First-principles data

With DFT (PBEsol), we obtain for Zr5Zn4Al (space group P4/mmm, #123) a calculated Eg of 0.00 eV. With r²SCAN+D3(BJ)+SOC, we obtain for Ba2Pt3HgSn4 (space group P-4m2, #115) a heat of formation of -0.75 eV atom⁻¹. With HSE03, we obtain for Co3Ni2 (space group P4/mmm) (+2.25% biaxial strain in the (110) plane, other dimensions held) a calculated Eg of 0.00 eV. Calculations on SiGe3N4O2 (space group P1, #1) (+3% biaxial strain parallel to (001)) with B1WC yield a calculated Eg of 4.40 eV. With DFT (r2SCAN), we obtain for Ga3In4BN8 (space group P3m1) an electron effective mass of 0.10 mₑ. Calculations on TaIrCo4 (space group F-43m, #216) with PBEsol+SOC yield an electronic density of states near the Fermi level (within about 0.2 eV) of 1.609 states/eV per atom, a highest spin magnetic moment among all atomic sites of 1.254 μB and a maximum absolute site-resolved orbital moment m_orb of 0.084 μB. Calculations on N (space group Cmcm, #63) with HSE06+D3 yield a calculated Eg of 9.56 eV. Experimentally, N2 (Pa-3) has an optical gap of 8.5 eV (film, 6 K, VUV absorption). Calculations on Nb5MoSn2 (space group P-4m2) (-3% biaxial strain in the (001) plane) with DFT (r2SCAN) yield a cell parameter a of 5.098 Å, a cell parameter along the c axis of 5.392 Å, a D_calc of 9.452 g cm⁻³, an average nearest-neighbor distance of 2.630 Å, a minimum first-shell distance around Nb of 2.480 Å and a maximum distance from Nb to its first-shell neighbors of 3.285 Å. Calculations on Sc2OS2 (space group P4/nmm, #129) (+1.2% biaxial strain parallel to (001)) with DFT (r2SCAN) yield a cell parameter a of 3.674 Å, a cell parameter along the c axis of 13.00 Å, a D_calc of 3.218 g cm⁻³, an average nearest-neighbor distance of 2.301 Å, a minimum first-shell distance around S of 2.343 Å and a maximum distance from S to its first-shell neighbors of 2.798 Å. Calculations on PbAgTeF (space group P4/nmm, #129) with SevenNet-l3i5 (machine-learned potential) yield a V/N of 23.6 Å^3/atom. Calculations on UPd2Si2 (space group I4/mmm, #139) (+2.4% biaxial strain parallel to (001)) with DFT (r2SCAN) (remark: doubtful: the cell isn't fully relaxed) yield an electronic density of states near the Fermi level (within about 0.4 eV) of 0.598 states/eV per atom, a highest spin magnetic moment among all atomic sites of 2.459 μB, an E_strain of -22.95 meV per atom and an average in-plane stress (σxx + σyy)/2 (tensile > 0) of 1.115 GPa. As measured, UPd2Si2 (I4/mmm) has an ordered moment of 2.2 μB (for U, give or take 0.1, at 5 K, by neutron diffraction, on a single crystal). With r²SCAN+D3(BJ), we obtain for In5SbS9 (space group P31m, #157) a calculated Eg of 1.00 eV. With hybrid DFT (HSE06), we obtain for Ag3AsS4 (space group Pmn21) (+2% biaxial strain in the (100) plane) a calculated direct gap Eg,dir of 1.628 eV, a reciprocal of the direction-averaged inverse hole effective mass of 0.891 mₑ, an E_strain of 4.246 meV per atom and an average in-plane stress (σxx + σyy)/2 (tensile > 0) of 1.506 GPa. With PBE0, we obtain for Al4GeSb2Se (space group I-42m, #121) a calculated Eg of 1.97 eV. Calculations on AgSn2Se3 (space group Immm, #71) (-2% biaxial strain parallel to (001)) with TPSS yield a calculated Eg of 0.00 eV. Calculations on BaGa2B2O7 (space group Cmcm, #63) (-4.5% biaxial strain parallel to (001)) with HSE06+BSE yield a BSE refractive index at 589 nm of 1.837. With r²SCAN+rVV10, we obtain for MgCd2SnO4 (space group Imm2) a V/N of 16.0 Å^3/atom. With DFT (LDA), we obtain for Ni (space group Fm-3m, #225) (+1.5% biaxial strain parallel to (110)) a V/N of 10.2 Å^3/atom. Measurements on unstrained Ni (Fm-3m) find a volume of 10.94 Å³/atom (diffraction). Calculations on Ba2NiPtO6 (space group P3m1, #156) with DFT (PBEsol) yield a cell parameter a of 5.607 Å, a cell parameter along the c axis of 5.177 Å, a D_calc of 7.358 g cm⁻³ and an average nearest-neighbor distance of 2.077 Å. With rev-vdW-DF2, we obtain for NbMoSeTe3 (space group P-6m2, #187) a V/N of 24.6 Å^3/atom. Calculations on Al4C2SSe (space group I-4, #82) with hybrid DFT (HSE06) yield a heat of formation of -0.61 eV atom⁻¹. With SCAN, we obtain for rock-salt YSe (space group Fm-3m, #225) a calculated Eg of 0.00 eV. When it is measured, the band gap is 0 eV (a metal, no gap). Calculations on Zr6CuZn (space group Pm-3, #200) with DFT (r2SCAN) yield an electronic density of states near the Fermi level (within about 0.2 eV) of 1.069 states/eV per atom. Calculations on IrCu2Al4 (space group Cmmm) (at 6 GPa) with DFT (r2SCAN) yield a maximum distance from Cu to its first-shell neighbors of 3.011 Å and a volume strain εV of -3.650 %. Calculations on NaBaHgBi (space group F-43m, #216) with DFT (PBEsol) (remark: without LO-TO splitting) yield a highest-frequency Γ mode without LO–TO splitting of 121 cm⁻¹. With GFN1-xTB (tight binding), we obtain for GaAl4P4As (space group R3m, #160) (under +3.6% shear between [0001] and [11-20]) an E_strain of 2.764 meV per atom and a τ of 1.136 GPa. With B3PW91, we obtain for BiAs7S12 (space group Pm, #6) (under biaxial strain of +1.6% in the (010) plane, other dimensions fixed) a calculated direct gap Eg,dir of 2.119 eV. Calculations on RuAg2Cu3 (space group P3m1, #156) with DFT (r2SCAN) (remark: doubtful: it includes the strain energy of another functional's geometry) yield a heat of formation of 0.24 eV atom⁻¹. With DFT (r2SCAN), we obtain for Y2Zr2Se3S3 (space group Pm, #6) a heat of formation of -1.91 eV atom⁻¹. Calculations on hexagonal LiO (space group P63/mmc) (+1.5% uniaxial strain along [1-100], other dimensions held) with DFT (PBEsol) yield an electron effective mass of 0.90 mₑ. Calculations on SO2 (space group Aea2, #41) (under 3 GPa) with EV93 yield a reciprocal of the direction-averaged inverse hole effective mass of 1.767 mₑ. Calculations on TiMoCN (space group R3m, #160) with PET-MAD-S 1.6 (machine-learned potential) yield a single-crystal elastic constant C44 of 165.3 GPa, a Hill-averaged Poisson ratio of 0.301, a polycrystalline P-wave velocity of 7.976 km s⁻¹, a S-wave velocity of the polycrystalline material of 4.259 km s⁻¹ and a Debye temperature ΘD from the average sound velocity of 657.0 K.